1. CoAsO4 (space group #12), -2.4% biaxial strain in the (100) plane: HSE06+D3(BJ) calculated smallest direct gap 4.805 eV, energy relative to the unstrained cell 21.98 meV/atom, mean in-plane stress, positive in tension -15.14 GPa
2. ScInAlN3 (space group P3m1), at 4 GPa: HSE06 calculated smallest direct gap 3.512 eV
3. B3N2As (space group I-4m2): HSE06 calculated smallest direct gap 2.002 eV
4. ZnSiO3 (space group #38): HSE06 calculated smallest direct gap 4.843 eV
5. ilmenite NaNbO3, +1% biaxial strain in the (0001) plane: BLYP calculated smallest direct gap 4.087 eV; vs observed: unstrained NaNbO3 (Pbcm): smallest direct gap 4.45 eV (295 K, spectroscopic ellipsometry)
6. CsRb2KH4 (space group P4/mmm), -4.5% biaxial strain in the (001) plane: DD-RSH-CAM calculated smallest direct gap 4.833 eV
7. InPS3Se (space group #1), +3% uniaxial strain along [001]: HISS calculated smallest direct gap 3.752 eV
8. Sc2InGaN4 (space group Cm): GW (G₀W₀@HSE06) calculated smallest direct gap 2.785 eV